Simulation summary

* L12 FePt3 (Pm-3m), on the lattice of VPt3: r2SCAN density of states within about 0.2 eV of the Fermi energy 0.741 states/eV per atom, ⟨v_F⟩ 4.245 10⁵ m/s, spin polarization P close to the Fermi level -23.59 %, largest single-site spin moment (m_max) 3.522 μ_B; vs observed: unstrained FePt3 (Pm-3m): ordered moment 3.3 μB (for Fe, neutron diffraction)
* rock-salt lanthanum nitride (Fm-3m): r2SCAN (remark: doubtful: it includes the strain energy of another functional's geometry) ΔE_f -1.59 eV per atom; vs observed: formation enthalpy -72 kcal/mol (NaCl type)